{"formula": "YLi3As2", "sg": "P-3m1", "xc": "r²SCAN", "electron effective mass [mₑ]": 0.33}
{"formula": "Mo5Ge3", "sg": "I4/mcm", "case": "-0.75% uniaxial strain along [001]", "xc": "r²SCAN", "calculated E_g [eV]": 0.00, "measured": "unstrained Mo5Ge3 (I4/mcm): band gap = 0 eV (metallic, no gap)"}
{"formula": "GaPd4Pt4", "sg": "I4/mmm", "case": "cell parameters taken from Pt4Ni4Ga", "xc": "MACE-MPA-0 (machine-learned potential)", "bulk modulus B [GPa]": 405}
{"formula": "AlBaSiF", "sg": "P4/nmm", "xc": "PBEsol", "ΔE_f [eV atom⁻¹]": -1.68}
{"formula": "Zn2BaO3", "sg": "Immm", "case": "cell parameters taken from SrZn2O3", "xc": "HSE06", "calculated E_g [eV]": 3.38}
{"formula": "strontium monoxide", "sg": "P63/mmc", "case": "(11-20) biaxial strain, ε_∥ = +2%, ε_⊥ = 0", "xc": "DD-r²SCANH", "calculated smallest direct gap [eV]": 5.391, "median ħω of optical transitions [eV]": 10.96, "measured": "unstrained SrO (phase not stated): smallest direct gap = 5.79 eV (2 K, at X)"}
{"formula": "AgCo3Rh", "sg": "R3m", "xc": "BEEF-vdW", "ΔE_f [eV atom⁻¹]": 0.22}
{"formula": "HfSiC2", "sg": "P-4m2", "xc": "HSE06", "lowest zone-center optical phonon frequency (negative if imaginary) [1/cm]": 228.2}
{"formula": "Pt5Mn3", "sg": "P2/m", "case": "biaxially strained by -0.5% in the (001) plane", "xc": "r²SCAN", "total magnetic moment per atom [μB/atom]": 0.00}
{"formula": "Al3Ni4", "sg": "I4/mmm", "xc": "PET-OMat-S (machine-learned potential)", "volume [Å3/atom]": 12.2}
{"formula": "CuPt5", "sg": "P-62m", "xc": "SevenNet-l3i5 (machine-learned potential)", "θ_D from elastic constants [K]": 219.9}
{"formula": "HgIn2O4", "sg": "Fd-3m", "xc": "PBEsol", "volume [Å3/atom]": 14.2}
{"formula": "MnFePtNi5", "sg": "Amm2", "xc": "r²SCAN+rVV10", "ΔE_f [eV atom⁻¹]": -0.24}
{"formula": "enargite-type copper selenophosphate", "case": "biaxially strained by -3% in the (001) plane", "xc": "r²SCAN", "remark": "doubtful", "strain energy per atom [meV per atom]": 17.67}
{"formula": "Ga4CdAs4Se", "sg": "R3m", "case": "+3% [11-20] uniaxial strain, lateral dimensions fixed", "xc": "HSE06", "calculated smallest direct gap [eV]": 0.887, "strain energy per atom [meV per atom]": 7.631, "σ_uniaxial (tensile > 0) [GPa]": 3.538}
{"formula": "orthorhombic CoMnSi", "case": "biaxially strained by +1% in the (001) plane", "xc": "r²SCAN", "N(E) within ~0.4 eV of E_F [states/eV per atom]": 0.316, "spin polarization near E_F [%]": -18.01, "largest local spin magnetic moment μ_spin [μ_B]": 3.434, "measured": "unstrained CoMnSi (Pnma): ordered moment = 2.6 μB (for Mn, 4.2 K, neutron diffraction)"}
{"formula": "rock-salt yttrium monotelluride", "xc": "PET-OMat-S (machine-learned potential)", "G_VRH [GPa]": 15.72, "Young's modulus (Voigt–Reuss–Hill average) [GPa]": 43.37, "c11 [GPa]": 144.7, "c12 [GPa]": 17.71, "c44 [GPa]": 2.72, "Poisson's ratio ν_H in the Hill approximation": 0.380}
{"formula": "Pd5MnAl4", "sg": "P4/mmm", "xc": "PBEsol", "remark": "not the ground state; without LO-TO splitting", "highest phonon wavenumber at q = 0 (without LO–TO splitting) [1/cm]": 323}
{"formula": "RuCrW2N4", "sg": "P3m1", "xc": "r²SCAN", "N(E) within ~0.2 eV of E_F [states/eV per atom]": 0.583}
{"formula": "Ga2Hf3", "sg": "P4/mbm", "case": "biaxially strained by +1% in the (001) plane", "xc": "PBEsol", "N(E) within ~0.2 eV of E_F [states/eV per atom]": 1.022, "strain energy per atom [meV per atom]": 1.335, "mean in-plane stress σ_∥ (positive = tensile) [GPa]": 0.876}
{"formula": "Ga4ZnLiCo6", "sg": "I4/mmm", "xc": "r²SCAN+SOC", "N(E) within ~0.4 eV of E_F [states/eV per atom]": 0.652}
{"formula": "SnIn4Se8", "sg": "R3m", "case": "+3% [1-100] uniaxial strain, lateral dimensions fixed", "xc": "PBEsol", "N(E) within ~0.4 eV of E_F [states/eV per atom]": 0.383, "strain energy per atom [meV per atom]": 4.692, "σ_uniaxial (tensile > 0) [GPa]": 1.863}
{"formula": "Mg3Be2SSe4", "sg": "I-4m2", "xc": "PBEsol", "G_VRH [GPa]": 22.09, "Young's modulus (Voigt–Reuss–Hill average) [GPa]": 59.08, "c11 [GPa]": 100.1, "c12 [GPa]": 26.76, "c13 [GPa]": 49.38}
{"formula": "Mg3Zr4Al", "sg": "P4/mmm", "xc": "AM05", "ΔE_f [eV atom⁻¹]": 0.01}